DFT results

1. orthorhombic Zr2CSi (space group Pmc21): DFT (r2SCAN) DOS within ~0.2 eV of E_F 0.234 states/eV per atom
2. triclinic ZnC4H4SeS3 (space group P1): DFT (PBEsol) G_H 8.99 GPa, VRH Young's modulus 23.06 GPa, highest phonon frequency at q = 0 for the cell used in the calculation 2961 cm⁻¹, enthalpy of mixing ΔH_mix from the C2 end members ZnC4H4S4 and ZnC4H4Se4 1.601 meV atom⁻¹, Voigt-Reuss-Hill Poisson ratio ν_VRH 0.282, v_L (polycrystal) 3.651 km s⁻¹
3. argutite (germanium oxide), -1% uniaxial strain along [110]: B3LYP calculated min. direct gap 4.028 eV [observed: unstrained GeO2 (rutile, P42/mnm): band gap 4.68 eV (10 K, optical absorption)]
4. rhombohedral Mg2Cd3SSe4 (space group R3m), -1.5% biaxial strain in the (0001) plane: DFT (PBEsol) (remark: doubtful) average electronic part of the relative permittivity 6.214, orientationally averaged refractive index in the long-wavelength limit 2.493
5. orthorhombic Sc2Mn2CoNi3 (space group Fmmm): DFT (r2SCAN) mean atomic volume 14 A^3/atom
6. Sc3As2S (space group P-3m1), +3.6% biaxial strain in the (0001) plane: DFT (r2SCAN) lowest optical phonon frequency at Γ (imaginary shown as negative) 109.3 cm⁻¹
7. ZrS2 (space group P63mc), -3% biaxial strain in the (0001) plane: HSE06+D3 cell parameter a 3.553 angstrom, c-axis length 12.28 angstrom, density ρ 3.845 g/cm³, mean NN distance 2.533 angstrom, minimum distance from S to its nearest neighbors 2.533 angstrom, maximum first-shell S–neighbour separation r_max 2.533 angstrom [observed: unstrained ZrS2 (P-3m1): density 3.82 g/cm³ (pycnometry)]
8. triclinic ordered HgAs1.25P0.75 (space group P1): DFT (PBEsol) mean atomic volume 25 A^3/atom
9. orthorhombic SnPbSi2O8 (space group Cmmm), on the lattice of SnGeSi2O8: hybrid DFT (HSE06) calculated band gap 4.2 eV
10. orthorhombic Al5PAsSb3 (space group Imm2): DFT (r2SCAN) calculated min. direct gap 1.290 eV
11. NaLiRaSnSe4 (space group I-4): PET-MAD-S 1.6 (machine-learned potential) heat of formation -1.3 eV per atom
12. tetragonal Zn3SnTe4 (space group I-42m): PET-OMat-S (machine-learned potential) mean atomic volume 33 A^3/atom
13. SrCu2Si2 (space group I4/mmm): DFT (r2SCAN) ρ × λ parallel to the c axis 10.28 10⁻¹⁶ Ω m²
14. trigonal ordered Cd0.5Hg0.5S (space group P3m1): r2SCAN+SOC calculated band gap 0.5 eV
15. Ga2NP (space group R3m), -1% uniaxial strain along [1-100]: TASK DOS within ~0.2 eV of E_F 0.043 states/eV per atom
16. tetragonal AgCuIn2Te4 (space group I-42m): TM heat of formation -0.2 eV per atom
17. CaCu5-type SrPt5, +1.2% biaxial strain in the (10-10) plane: CHGNet 0.3.0 (machine-learned potential) strain energy 2.973 meV atom⁻¹, direction-averaged in-plane stress σ_ip (positive for tension) 2.081 GPa
18. orthorhombic NbPt (space group Amm2): DFT (r2SCAN) (remark: without LO-TO splitting) maximum zone-center phonon frequency (no LO-TO splitting) 212 cm⁻¹
19. laitakarite (Bi4Se3) (space group R-3m), -3% uniaxial strain along [1-100]: GFN1-xTB (tight binding) lowest optical phonon frequency at Γ (imaginary shown as negative) 22.28 cm⁻¹
20. tetragonal Ba2MgAu (space group P4/mmm): DFT (PBEsol) elastic constant C13 18.73 GPa, elastic constant C33 31.35 GPa, elastic constant C44 16.01 GPa, direction-averaged ω_p 4.167 eV, ab-plane unscreened plasma frequency 4.339 eV, c-axis Drude plasma frequency 3.798 eV
21. tetragonal Ga2CS (space group I-42d): DFT-LDA calculated min. direct gap 1.655 eV
22. SrCaMgBiSb (space group Cmc21): DFT (r2SCAN) lowest optical phonon frequency at Γ (imaginary shown as negative) 49.80 cm⁻¹, directionally averaged lattice thermal conductivity κ_L at 300 K 1.621 W/m·K, lattice thermal conductivity (κ_xx + κ_yy + κ_zz)/3 at 300 K with one isotope per element 1.640 W/m·K
23. monoclinic SnSiGe4N8 (space group Pm): hybrid DFT (HSE06) bulk modulus B_0 167 GPa
24. Fe2Pd4CuPt (space group Cmmm), at 12 GPa: DFT (r2SCAN) mean atomic volume 13 A^3/atom
25. Fe8Co2GaSn (space group I4/mmm): DFT (PBEsol) mean atomic volume 12 A^3/atom
26. tetragonal FeAlGe (space group P4/nmm): DFT-LDA DOS within ~0.4 eV of E_F 0.629 states/eV per atom
27. hexagonal HfZr2VN4 (space group P-6m2): DFT (PBEsol) heat of formation -1.6 eV per atom
28. ZrV2C2 (space group R-3m): DFT (r2SCAN) lowest optical phonon frequency at Γ (imaginary shown as negative) 139.2 cm⁻¹
29. hexagonal barium nickel trioxide (space group P63mc): HISS calculated min. direct gap 3.756 eV
30. PbCdBr2I2 (space group C2/m), +2.25% shear strain between [010] and [001]: rVV10 lowest optical phonon frequency at Γ (imaginary shown as negative) 29.45 cm⁻¹
31. orthorhombic ordered PbSe0.5S1.5 (space group Fmm2): PET-MAD-S 1.6 (machine-learned potential) G_H 23.71 GPa, VRH Young's modulus 61.43 GPa, highest phonon frequency at q = 0 for the cell used in the calculation 440.5 cm⁻¹, Voigt-Reuss-Hill Poisson ratio ν_VRH 0.295, v_L (polycrystal) 3.525 km s⁻¹, polycrystalline shear wave velocity 1.900 km s⁻¹
32. cubic Sn3InO (space group Pm-3m): DFT (r2SCAN) lowest optical phonon frequency at Γ (imaginary shown as negative) -211.4 cm⁻¹